Computed values

According to LDA, monoclinic WMoS₂Te₂ (space group Cm, #8) has a calculated band gap of 0.89 eV.

At the r2SCAN level, B32 LiCd shows a volume of 18.6 Å³/atom.

According to r2SCAN, a sheet of MoTe2 (+1.2% biaxial strain in its plane) has an electron affinity of 4.11 eV.

At the PBEsol level, tetragonal LiMnVF₆ (space group P4₂nm, #102) shows a volume of 11.5 Å³/atom. Experimentally, LiMnVF6 (P42nm) has a volume of 11.72 Å³/atom (293 K, diffraction).

According to r2SCAN, tetragonal Nb₆PtPd (space group P4/mmm, #123) has a density of states within about 0.2 eV of the Fermi level of 0.995 states/eV per atom.

According to MACE-MPA-0 (machine-learned potential), Sr2HfPbO6 (space group Pmm2) has a lowest optical phonon at the zone centre (negative if imaginary) of -46.30 cm⁻¹.

At the PBEsol level, orthorhombic GeZrO₄ (space group Cmmm, #65) shows a hole mass (harmonic mean over directions) of 1.686 m_e, a shear modulus (Hill average) of 107.1 GPa, a Young's modulus (Hill average) of 276.0 GPa, a Poisson's ratio (Hill average) of 0.289 and a longitudinal speed of sound in a polycrystal of 7.978 km/s.

At the PBEsol level, trigonal Hg₂BiI (space group P3m1, #156) shows a density of 9.080 g/cm³, a mean distance to the nearest neighbour of 2.937 Å, a lattice constant a of 4.393 Å, a lattice constant c of 8.066 Å and a mean distance from the Bi site to its 6 nearest neighbours of 3.006 Å.